Calculated properties

Fe6ZnGe in P4/mmm, -0.8% biaxial strain in the (001) plane / r²SCAN / volume 12.0 Å³/atom
Ba2Sr2Cd4Si3Ge in No. 107, in the Ba2Sr2Mg4Si3Ge lattice / HSE06 / density of states within about 0.4 eV of the Fermi level 0.124 states/eV per atom
CsNaOsO4 in No. 82 / WC / volume 22.8 Å³/atom
ZnAg in No. 164 / r²SCAN / volume 15.8 Å³/atom; vs measured: ZnAg (Pm-3m): volume 15.72 Å³/atom (diffraction)
Sr2ZnAs2 in No. 156 / HSE06 / calculated band gap 0.26 eV
SrCu2Ge in No. 166, in the SrCu2Sn lattice / r²SCAN / density of states within about 0.2 eV of the Fermi level 0.249 states/eV per atom / mean Fermi velocity 6.948 10⁵ m/s / Drude plasma energy (mean over directions) 4.046 eV / Drude plasma energy (in the basal plane) 4.597 eV / Drude plasma energy (along c) 2.615 eV / resistivity times mean free path, ρλ (mean over directions) 23.16 10⁻¹⁶ Ω m²
BaSr2In3Sn3H3 in R3 / HSE06 / calculated band gap 0.82 eV
B2CS in No. 122 / M05 / calculated smallest direct gap 3.048 eV
Na2LiRhH6 in No. 164, under biaxial strain of +0.8% in the (0001) plane / PBEsol (remark: without LO-TO splitting) / highest zone-center phonon frequency 1892 cm-1
ZrMoIr6 in No. 123 / r²SCAN / volume 14.9 Å³/atom
Zr3C2 in No. 164, under biaxial strain of +0.75% in the (11-20) plane / r²SCAN / volume 15.9 Å³/atom
B5AlAs2Sb4 in P3m1 / PBEsol / density of states within about 0.4 eV of the Fermi level 0.185 states/eV per atom
Rb2TlInO4 in No. 10, +2% biaxial (010) strain at constant perpendicular cell length / HSE06 / calculated smallest direct gap 2.465 eV
Cd3ZnSTe3 in No. 38 / PBEsol / volume 30.0 Å³/atom
TiSe2Cl2 in No. 2 / PET-OMAD-S+D3(BJ) (machine-learned potential) / shear modulus (Hill average) 20.99 GPa / Young's modulus (Hill average) 52.37 GPa / Poisson's ratio (Hill average) 0.247
In3Al3PAs5 in No. 156 / HSE06 / calculated smallest direct gap 1.459 eV / hole mass (harmonic mean over directions) 0.231 m_e
V2Pd3 in No. 139 / BEEF-vdW / elastic constant C33 255.0 GPa / elastic constant C44 96.11 GPa / Poisson's ratio (Hill average) 0.309 / longitudinal speed of sound in a polycrystal 5.325 km/s / transverse speed of sound in a polycrystal 2.799 km/s / elastic Debye temperature 380.9 K
Zr3RhSi3Ge2 in No. 189 / HSE06 (remark: doubtful) / density of states within about 0.2 eV of the Fermi level 0.369 states/eV per atom
Ti3MoAl4 in C2 / PBEsol / volume 15.6 Å³/atom
ScInS2 in No. 194, under biaxial strain of -4.5% in the (0001) plane / r²SCAN / lowest optical phonon at the zone centre (negative if imaginary) 29.09 cm⁻¹
AgCuS in No. 194, in the NaCuS lattice / vdW-DF2 / lowest optical phonon at the zone centre (negative if imaginary) -50.21 cm⁻¹
PdP2 in No. 15 / HSE06 / calculated smallest direct gap 1.378 eV
GdPd2In in No. 225, under biaxial strain of +2% in the (001) plane / PBEsol+U+SOC / net magnetic moment 1.80 μB/atom
LiTaTe2 in No. 194 / optB88-vdW / hole mass (harmonic mean over directions) 0.900 m_e
Sr4O3 in No. 215 / TM / calculated band gap 0.38 eV
Sn3Si7 in No. 119, [110] axis strained uniaxially by -1.5% / SevenNet-l3i5 (machine-learned potential) / lowest optical phonon at the zone centre (negative if imaginary) 41.70 cm⁻¹
Ra2LaBiO6 in No. 148 / SOGGA / formation energy -2.39 eV/atom
Y2RuCo3 in No. 166 / MACE-MPA-0 (machine-learned potential) / shear modulus (Hill average) 31.81 GPa / Young's modulus (Hill average) 87.18 GPa / elastic constant C11 153.8 GPa / elastic constant C12 90.66 GPa / elastic constant C13 88.42 GPa / elastic constant C33 166.7 GPa
SiGe in P3m1, at 1.5 GPa / PBEsol / calculated band gap 0.36 eV; vs measured: Si0.5Ge0.5 (alloy, amorphous): optical gap 1.45 eV (film, hydrogenated a-Si,Ge:H, about 50 at.% Ge, glow discharge, Tauc plot)
In6PAs2Sb3 in No. 156 / r²SCAN (remark: without LO-TO splitting) / highest zone-center phonon frequency 304 cm-1
Cs2RbIrO6 in No. 225 / MACE-MPA-0+D3(BJ) (machine-learned potential) / lowest optical phonon at the zone centre (negative if imaginary) -64.51 cm⁻¹
Cd2Sn2As2BiSb in No. 5, under 2 GPa / PBEsol (remark: without LO-TO splitting) / highest zone-center phonon frequency 213 cm-1